First-principles data

With revTPSS, we obtain for Sn3HfO8 (Pmmm) a calculated smallest direct gap of 1.799 eV.
Calculations on Hf3Zr2S6Se4 (P3m1) (at 0.5 GPa) with HSE06+D3(BJ) yield a calculated smallest direct gap of 1.377 eV.
Calculations on Zn3MgNa2K2P4 (Fmm2) with DD-RSH-CAM yield a calculated smallest direct gap of 1.815 eV.
Calculations on SnZn2GeP4 (I-4) (+3.6% shear strain between [100] and [001]) with DFT (LDA) yield a calculated smallest direct gap of 1.073 eV.
With SCAN0, we obtain for ordered AlP0.6As0.4 (R3m) (+2.4% biaxial strain in the (0001) plane, other dimensions held) a calculated smallest direct gap of 3.774 eV.
With hybrid DFT (HSE06), we obtain for Pb3SnO6 (R-3) (-1% uniaxial strain along [11-20]) a calculated smallest direct gap of 2.475 eV.
With DD-RSH-CAM, we obtain for cubic lithium sulphide a calculated smallest direct gap of 6.274 eV.
With HISS, we obtain for Pt2TiS2Se4 (P3m1) a calculated smallest direct gap of 0.833 eV.
Calculations on 2H-molybdenum(IV) telluride (P6_3/mmc) (+3.6% shear strain between [11-20] and [0001]) with DFT (LDA) yield a calculated smallest direct gap of 1.023 eV. Measurements on MoTe2 (P63/mmc) find a smallest direct gap of 1.06 eV (roughly, as the A exciton's energy, at an unstated temperature, by spectroscopic ellipsometry, on exfoliated multilayer flakes).
Calculations on Zr3SnSSe7 (P3m1) with HSE06+D3(BJ) yield a calculated smallest direct gap of 1.565 eV and a hole mass (harmonic mean over directions) of 0.448 m_e.
Calculations on GaLaF6 (R-3) with r2SCAN0 yield a calculated smallest direct gap of 10.29 eV.
Calculations on half-Heusler titanium cobalt antimonide (+2.4% biaxial strain in the (001) plane, other dimensions held) with DFT (r2SCAN) yield a calculated smallest direct gap of 1.769 eV.